compound; space group; method; charge transfer energy Δ_CT from the occupied bands to the 4f shell [eV]; valency of the lanthanide ion within Hubbard-I
trigonal Cs3Eu2Cl9; P-3m1; the Hubbard-I limit (on PBEsol, with multiplets scaled to measurement); 2.38; 3